Experiment gives undoped AlLaO3 (perovskite, R-3c) a band gap of 5.6 eV. Calculations on Ba_La in tetragonal AlLaO3 in I4/mcm (25% Ba) with DFT (r2SCAN) yield a calculated widest gap near the Fermi level of 4.358 eV and a calculated gap between filled and empty levels of 0.000 eV. With revPBE, we obtain for WSiC2 in R3m a density of states within about 0.4 eV of the Fermi level of 0.401 states/eV per atom. With DFT (LDA), we obtain for the (100) surface plane of tetragonal TiZrO4 in I-4m2 (5.9 Å film) an ionization potential of 7.03 eV. Calculations on V_Nb[0] in trigonal NbTaCN in P3m1 (36-atom cell) with DFT-PBEsol yield a mean outward shift of the defect site's first shell of neighbours of 0.124 Å and a largest shift of a host atom of 0.164 Å. Calculations on cubic BiLiMg in F-43m with PET-OMat-S (machine-learned potential) yield a volume of 23.5 Å³ per atom. Calculations on orthorhombic Ti2Ba3O7 in Fmm2 with DFT-PBE yield a calculated widest gap near the Fermi level of 2.230 eV and a calculated gap between filled and empty levels of 2.230 eV. Measurements on Hf2Se3S (alloy, P-3m1) find a band gap of 1.35 eV (300 K, optical absorption edge). Calculations on trigonal Hf2Se3S in P-3m1 with rev-vdW-DF2 yield a calculated band gap of 0.51 eV. With DFT (LDA), we obtain for Sn_Si[0] (site 4 of 4) in trigonal SnSi4C5 in P3m1 (30-atom cell, from the pure elements) (remark: doubtful: it includes the strain energy of another functional's geometry) a defect formation energy of 2.05 eV. With DFT-PBEsol, we obtain for tetragonal Fe2LaGe2 in I4/mmm a volume of 16.8 Å³ per atom. With DFT (r2SCAN), we obtain for a sheet of GaS in R3m (1 layer) an electron affinity of 3.73 eV. With HSE06@PBE, we obtain for Ge_Si[0] in hexagonal Ge3Si3N8 in P-6 (28-atom cell) a calculated widest gap near the Fermi level of 4.729 eV and a calculated gap between filled and empty levels of 4.729 eV. Calculations on a two-dimensional crystal of monoclinic NbOBrI in C2 (1 layer) with hybrid DFT (HSE06) yield an electron affinity of 4.21 eV. Calculations on trigonal TiSi5C6 in P3m1 with DFT-PBE yield a lattice constant a of 3.138 Å and a lattice constant c of 15.48 Å. Calculations on hexagonal VMoS4 in P-6m2 with r²SCAN+D3(BJ) yield a density of states within about 0.4 eV of the Fermi level of 0.147 states/eV per atom, a spin polarisation near the Fermi level of -34.89 % and a largest spin moment on one atom of 0.887 μB. Calculations on trigonal MoTiC in P3m1 with PET-OMat-S (machine-learned potential) yield an elastic constant C44 of 63.94 GPa. Calculations on a sheet of As2Sb2Br5ClI6 with DFT-PBE (remark: doubtful) yield an electron affinity of 4.17 eV.